Simulation summary

compound & symmetry & case & observed & method & remark & result \\
\hline
Ti5SeS3 & Cm & - & - & r²SCAN & - & density 4.532 g/cm³; mean distance to the nearest neighbour 2.485 Å; lattice constant a 13.37 Å; lattice constant b 3.395 Å; lattice constant c 9.328 Å; β of the conventional cell 134.1 ° \\
TaNbGe₄ & #12 & (100) surface plane, d_slab = 8.5 Å & - & PBEsol & - & work function 4.2 eV \\
SrLa₄Ag₅ & - & film, in (110) orientation,, about 8 Å thick, with gold in place of the outermost silver & - & HSE06 & - & work function 2.9 eV \\
La3Rh9B2Ge & P-3m1 & neutral B vacancy, 30-atom cell, from the pure elements & - & r²SCAN & - & defect formation energy 1.5 eV \\
Nb₂Co₃Cu & #166 & neutral point defect V_{Cu}, 24 atoms/cell & - & PBEsol & - & density of states within about 0.4 eV of the Fermi level 1.450 states/eV per atom; spin polarisation near the Fermi level -7.35 %; net spin moment of the cell 2.981 μB; largest spin moment on one atom 0.556 μB \\
GaBP₂ & #156 & (112̄0) surface plane, d_slab = 8.7 Å & - & HSE06 & - & electron affinity 4.0 eV \\
ZrTi₂Sn₂Se₁₀ & #12 & free-standing 2D crystal, 2 layers thick & - & HISS & - & computed band gap 1.1 eV \\
Cu₄SiGeS₆ & #1 & - & - & MACE-MPA-0 (machine-learned potential) & - & shear modulus (Hill average) 29.76 GPa; Young's modulus (Hill average) 78.48 GPa; highest zone-centre vibration of the computed cell 483.0 cm⁻¹; energy of mixing from Cu2SiS3 and Cu2GeS3 in the Cc structure 0.053 meV/atom; Poisson's ratio (Hill average) 0.319; longitudinal speed of sound in a polycrystal 5.186 km/s \\
Zr₆MoRh & #139 & (100) surface plane, d_slab = 9.3 Å & - & r2SCAN+D3(BJ)-ATM & - & work function 4.0 eV \\
Fe₄GaAl₅ & #123 & point defect Zn_{Ga}, 1 in every 4 substituted & - & PET-OMat-S (machine-learned potential) & - & substitution energy -0.2 eV \\
ZrTiSn2S8 & P2/m & Cl substituting for S (next to 2 Sn and 1 Ti), 1 in 16 & - & PET-OMAD-S (machine-learned potential) & doubtful: it includes the strain energy of another functional's geometry & substitution energy -1.0 eV \\
Zn₄SSe₃ & #121 & neutral point defect Se_{S}, 32-atom supercell, referenced to the pure elements & - & PBEsol & - & defect formation energy 0.3 eV \\
YWO₄ & #65 & neutral point defect V_{O} (4-fold site), 24-atom supercell, referenced to the pure elements & - & PBEsol & doubtful: the cell isn't fully relaxed & defect formation energy 4.1 eV \\
PtV2S6 & - & Ti substituting for V in a sheet, 1 in 6 & - & HSE06 & - & density of states within about 0.4 eV of the Fermi level 0.124 states/eV per atom \\
chalcopyrite AgInSe2 & I-42d & Si substituting for In, 1 in 10 & - & BEEF-vdW & - & computed gap between filled and empty levels 0.000 eV \\
TiCuSn₄ & #124 & (101) surface plane, d_slab = 6.3 Å & - & PBEsol & - & mean distance to the nearest neighbour 2.674 Å; distance between the film's outermost nuclei 4.817 Å; shortest distance between two atoms 2.471 Å \\
YNi₂Sb₂ & - & film, in (100) orientation,, approximately 9 Å thick, indexed in the ordered unit cell, with Fe on the outermost Ni sites & - & PBEsol & - & net moment 0.2 μB per atom \\
MnP-type palladium monosilicide & #62 & (110) surface plane, d_slab = 5.8 Å & - & rev-vdW-DF2 & - & work function 4.8 eV \\
Cu₃AsS₄ & #215 & point defect Sc_{Cu}, 1 in every 12 substituted & - & r²SCAN & - & substitution energy -2.9 eV \\
Ti₂CoGa & #123 & (110) surface plane, d_slab = 3.9 Å & - & PBEsol & - & density of states within about 0.2 eV of the Fermi level 1.097 states/eV per atom \\
AgHS & Aem2 & - & - & GW (G0W0@r2SCAN) & - & computed band gap 3.1 eV \\
SrMgZnGa2 & I-4m2 & Li substituting for Ga, 1 in 10 & - & r2SCAN+SOC & doubtful: it includes the strain energy of another functional's geometry & substitution energy 1.1 eV \\
Ti₃Al (trititanium aluminide) & #194 & point defect Mg_{Al}, 1 in every 6 substituted & - & r²SCAN & - & lattice constant a 5.775 Å; lattice constant c 4.649 Å; mean distance from the doped site to its 12 nearest neighbours 2.904 Å; change in volume per atom 1.349 % \\
GaAlAs₂ & #156 & neutral point defect V_{Al} (site 3 of 3), 36 atoms/cell & - & r²SCAN & - & mean outward shift of the defect site's first shell of neighbours -0.177 Å; largest shift of a host atom 0.193 Å \\
TaNiAl₂ & #123 & (110) surface plane, d_slab = 8.0 Å & - & LDA & - & work function 4.6 eV \\
Sc₆P₂As₃Sb & #2 & point defect Te_{As} (site 1 of 2), 1 in every 9 substituted & - & vdW-DF2 & - & density of states within about 0.4 eV of the Fermi level 0.179 states/eV per atom \\
Li₃LaAs₂ & - & film, in (101̄0) orientation,, about 11 Å thick, with sodium in place of the outermost lithium & - & HSEsol & - & computed band gap 0.6 eV \\
BiNbO₄ (bismuth orthoniobate) & #88 & - & - & HSE06 & - & energy of formation -2.2 eV per atom \\
rock-salt silver monobromide & #225 & - & band gap = 2.5 eV (powder, UV-vis diffuse reflectance) & PBEsol0 & - & computed widest gap near the Fermi level 2.533 eV; computed gap between filled and empty levels 2.533 eV \\
Cu₂In₂Sb & #12 & point defect Ni_{Cu}, 1 in every 12 substituted & - & r²SCAN & - & substitution energy -0.2 eV \\
Rb₂NaRhF₆ & #225 & (110) surface plane, d_slab = 9.0 Å & - & HSE06 & - & computed smallest direct gap 3.950 eV \\
Li₃ClI₂ & #44 & (100) surface plane, d_slab = 8.6 Å & - & PBEsol & - & electron affinity 2.0 eV \\